{"compound": "BaBi2F12", "space_group": "P-1", "system": "neutral F vacancy (site 3 of 6), supercell of 30 atoms", "method": "HSE06+D3(BJ)", "calculated widest gap near the Fermi level [eV]": 3.721, "calculated gap between filled and empty levels [eV]": 1.826, "net spin moment of the cell [μB]": 1, "largest spin moment on one atom [μB]": 0.251}
{"compound": "Al2PAs", "space_group": "R3", "method": "HLE17", "calculated widest gap near the Fermi level [eV]": 1.221, "calculated gap between filled and empty levels [eV]": 1.221}
{"compound": "GaBNP", "system": "freestanding sheet", "method": "HSE06", "calculated widest gap near the Fermi level [eV]": 2.234, "calculated gap between filled and empty levels [eV]": 2.234}
{"compound": "Ga6P4AsSb", "space_group": "P3m1", "method": "HSE06", "calculated widest gap near the Fermi level [eV]": 0.605, "calculated gap between filled and empty levels [eV]": 0.605}
{"compound": "MgHgZn2S4", "space_group": "R3m", "system": "I atom occupying a S lattice site (next to 1 Hg and 3 Mg), site fraction 1/16", "method": "BEEF-vdW", "calculated widest gap near the Fermi level [eV]": 0.638, "calculated gap between filled and empty levels [eV]": 0.000}
{"compound": "BaAgAsTe3", "space_group": "P2_1/m", "system": "La atom occupying a Ba lattice site, site fraction 1/4", "method": "r²SCAN", "calculated widest gap near the Fermi level [eV]": 0.267, "calculated gap between filled and empty levels [eV]": 0.000}
{"compound": "tetragonal tungstic oxide", "space_group": "P4/nmm", "measured": "WO3 (P21/c): band gap = 2.76 eV", "method": "HSE06", "calculated widest gap near the Fermi level [eV]": 1.687, "calculated gap between filled and empty levels [eV]": 1.687}
{"compound": "CsCuZrSe3", "space_group": "Cmcm", "system": "neutral Zr vacancy, supercell of 36 atoms", "method": "HSE06", "remark": "doubtful: the moment doesn't fit the electron count, so bands are partly filled on this k-mesh", "calculated widest gap near the Fermi level [eV]": 0.699, "calculated gap between filled and empty levels [eV]": 0.000, "net spin moment of the cell [μB]": 3.008, "largest spin moment on one atom [μB]": 0.238}
{"compound": "Rb3KZn2Ge2", "space_group": "Pm", "method": "GW (G₀W₀@r²SCAN)", "calculated widest gap near the Fermi level [eV]": 0.983, "calculated gap between filled and empty levels [eV]": 0.983}
{"compound": "SrGaF5", "space_group": "C2/c", "method": "HSE06", "calculated widest gap near the Fermi level [eV]": 8.296, "calculated gap between filled and empty levels [eV]": 8.296}
{"compound": "CoCl3", "space_group": "C2/m", "method": "HSE06", "calculated widest gap near the Fermi level [eV]": 3.290, "calculated gap between filled and empty levels [eV]": 3.290}
{"compound": "Sr3Hf3HO8", "space_group": "I4/mcm", "system": "middle dopant pair", "method": "HSE06", "remark": "doubtful: the cell's symmetry or starting geometry may have kept it from a lower structure", "calculated widest gap near the Fermi level [eV]": 4.608, "calculated gap between filled and empty levels [eV]": 0.000}
{"compound": "BaBiBO4 (barium bismuth oxyborate)", "space_group": "C2/m", "system": "neutral native O interstitial, supercell of 42 atoms", "method": "LDA", "calculated widest gap near the Fermi level [eV]": 2.744, "calculated gap between filled and empty levels [eV]": 2.744}
{"compound": "Mg4STe3", "space_group": "Pmn2_1", "system": "Ga atom occupying a Mg lattice site (site 3 of 3), site fraction 1/16", "method": "TM", "calculated widest gap near the Fermi level [eV]": 1.525, "calculated gap between filled and empty levels [eV]": 0.000}
{"compound": "Cd4SSe2Te", "space_group": "R3m", "system": "neutral Cd vacancy (next to 3 S and 1 Se), supercell of 32 atoms", "method": "PBEsol+D3(BJ)", "calculated widest gap near the Fermi level [eV]": 0.575, "calculated gap between filled and empty levels [eV]": 0.000}
{"compound": "HgZn3Te4", "space_group": "R3m", "system": "Bi substituting for Te (site 4 of 4), 1 in 16", "method": "HSE06", "remark": "doubtful", "calculated widest gap near the Fermi level [eV]": 0.937, "net spin moment of the cell [μB]": 0.000, "largest spin moment on one atom [μB]": 0.000}
{"compound": "Mg2Al2Se3Te2", "space_group": "P-3m1", "method": "r²SCAN+D3(BJ)", "calculated widest gap near the Fermi level [eV]": 2.248, "calculated gap between filled and empty levels [eV]": 2.248}
{"compound": "chalcopyrite silver aluminum diselenide", "space_group": "I-42d", "system": "Sb atom occupying a Se lattice site, site fraction 1/16", "measured": "undoped AgAlSe2 (I-42d): band gap = 2.55 eV", "method": "PBEsol", "remark": "doubtful", "calculated widest gap near the Fermi level [eV]": 0.508}
{"compound": "BaSrTe2", "space_group": "R3m", "system": "neutral Te vacancy (site 2 of 2), 28-atom cell", "method": "HSE06", "remark": "doubtful: the step to a band edge, which was taken from another method's bands, may not hold here", "calculated widest gap near the Fermi level [eV]": 2.196}
{"compound": "ZrPtSe4", "space_group": "C2/m", "system": "P atom occupying a Se lattice site (next to 3 Pt), site fraction 1/24", "method": "HSE06+D3(BJ)", "calculated widest gap near the Fermi level [eV]": 0.918, "calculated gap between filled and empty levels [eV]": 0.000}
{"compound": "MgAl2O4 (magnesium aluminum oxide)", "space_group": "I4_1/amd", "system": "Cr atom occupying an Al lattice site, site fraction 1/8", "method": "B3LYP", "calculated widest gap near the Fermi level [eV]": 5.620, "calculated gap between filled and empty levels [eV]": 5.620, "net spin moment of the cell [μB]": 3, "largest spin moment on one atom [μB]": 2.850}
{"compound": "GeSb2Te4 (GST-124)", "space_group": "R3m", "system": "Y atom occupying a Sb lattice site (site 1 of 2), site fraction 1/8", "method": "r²SCAN+rVV10", "calculated widest gap near the Fermi level [eV]": 0.335, "calculated gap between filled and empty levels [eV]": 0.335}
{"compound": "Bi2S2Se", "system": "I atom occupying a Se lattice site in a sheet, site fraction 1/7", "method": "HSE06", "calculated widest gap near the Fermi level [eV]": 1.598, "calculated gap between filled and empty levels [eV]": 0.000}
{"compound": "KCuS", "space_group": "Pnma", "method": "HSE06", "calculated widest gap near the Fermi level [eV]": 3.083, "calculated gap between filled and empty levels [eV]": 3.083}
{"compound": "Pb8SSe7", "space_group": "Pmmm", "system": "neutral S-on-Se antisite (site 3 of 4), 32-atom cell", "method": "revM11", "calculated widest gap near the Fermi level [eV]": 5.583, "calculated gap between filled and empty levels [eV]": 5.583}
{"compound": "HgGa2S2Se2", "space_group": "C2", "system": "As atom occupying a Se lattice site, doped with 25% arsenic", "method": "vdW-DF3-opt2", "calculated widest gap near the Fermi level [eV]": 0.663, "calculated gap between filled and empty levels [eV]": 0.000}
{"compound": "BiPO4 (bismuth(III) phosphate)", "space_group": "Cmcm", "measured": "BiPO4 (P21/c): optical gap = 3.8 eV (from a Tauc plot for an indirect gap, at an unstated temperature, by diffuse reflectance, on a powder)", "method": "PBEsol+D3(BJ)", "calculated widest gap near the Fermi level [eV]": 3.743, "calculated gap between filled and empty levels [eV]": 3.743}
{"compound": "In4Al4P5Sb3", "space_group": "Pm", "system": "neutral P-on-Sb antisite (next to 1 Al and 3 In), 64-atom cell", "method": "r²SCAN", "calculated widest gap near the Fermi level [eV]": 0.693, "calculated gap between filled and empty levels [eV]": 0.693}
{"compound": "Ba6HfO8", "space_group": "Fm-3m", "system": "Sr atom occupying a Ba lattice site, site fraction 1/12", "method": "HSE06", "calculated widest gap near the Fermi level [eV]": 3.781, "calculated gap between filled and empty levels [eV]": 3.781}
{"compound": "CsRb2YI6", "space_group": "R3", "system": "Te substituting for I (site 1 of 2), 1 in 18", "method": "r²SCAN", "calculated widest gap near the Fermi level [eV]": 2.269, "calculated gap between filled and empty levels [eV]": 0.892}
{"compound": "SiSe2 (silicon(IV) selenide)", "space_group": "P2_1/c", "system": "Pb atom occupying a Si lattice site (site 2 of 2), site fraction 1/8", "measured": "undoped SiSe2 (phase not stated): band gap = 2.4 eV", "method": "r²SCAN+rVV10+SOC", "remark": "doubtful", "calculated widest gap near the Fermi level [eV]": 0.974}
{"compound": "ZnAl2Se4 (zinc aluminum selenide)", "space_group": "I4_1/amd", "system": "Ga atom occupying an Al lattice site, site fraction 1/8", "measured": "undoped ZnAl2Se4 (I-4): band gap = 3.52 eV (13 K, optical energy gap)", "method": "MN12-SX", "calculated widest gap near the Fermi level [eV]": 1.953, "calculated gap between filled and empty levels [eV]": 1.953}